SnGe2SiTe4S4 [P2] by HSE -> calculated band gap 1.3 eV
IrIn2 [I4/mcm], (101) surface, 6.4 Å film by r2SCAN+rVV10 -> calculated band gap 0.0 eV
D019 Ti3In [P63/mmc], (10-10) surface, 5.1 Å film by PBEsol+DMFT -> calculated band gap 0.0 eV
AgRa2ReS2O4 [I4/mmm] by HSE -> calculated band gap 1.8 eV
Sr2MgZn [Fm-3m] by GGA-PBEsol -> calculated band gap 0.0 eV
Ge2SSe [Pmc2_1], freestanding sheet, thickness of 2 layers by rev-vdW-DF2 -> calculated band gap 1.1 eV [lab value: bulk Ge2SSe (alloy, Pnma): band gap 1.28 eV (optical absorption)]
Sc6NiZn5(010) [Cmmm], 13.9 Å thin film by HSE -> calculated band gap 0.0 eV
WIr5Al4 [P4/mmm], (110) surface, 8.2 Å film by HSE -> calculated band gap 0.0 eV
PdAuAl4, film, in (101) orientation,, t_film ≈ 14 Å, surface ∥ parent {111}_cubic by HSE -> calculated band gap 0.0 eV
Fe2PtNi6 [C2/m] by BEEF-vdW -> calculated band gap 0.0 eV
BeCd2Hg2S5 [P1] by mTASK -> calculated band gap 2.2 eV
VGaO3(10-10) [P6_3/mmc], 10.9 Å thin film by HSE -> calculated band gap 2.7 eV
Al2PSb [Pmn2_1] by HSE -> calculated band gap 1.1 eV
HgGa2Se2 [C2/m] by GGA-PBEsol -> calculated band gap 1.0 eV
NaLiTe(001) [Pnma], 8.3 Å thin film by HSE -> calculated band gap 2.8 eV
La2TiZnAs2O2 [P-4m2] by GGA-PBEsol -> calculated band gap 0.0 eV
Pb4Cd2S3Se3(010) [C2/m], 12.4 Å thin film by HSE -> calculated band gap 1.7 eV
Y5PtZn4 [P4/mmm] by HSEsol -> calculated band gap 0.0 eV
Ca2MgS3 [P-3m1], (11-20) surface, 9.7 Å film by HISS -> calculated band gap 3.4 eV
Pb2HgF6(100) [Immm], 8.2 Å thin film by HISS+SOC -> calculated band gap 5.0 eV
Nb6FePd [Pm-3] by OFR2 -> calculated band gap 0.0 eV
FrRb2Br3(10-10) [P-3m1], 12.8 Å thin film by HSE -> calculated band gap 3.9 eV
Rb2Li2Zn2TeS3 [C2] by HSE -> calculated band gap 3.0 eV
MgCoAs [Pnma] by HSE -> calculated band gap 0.0 eV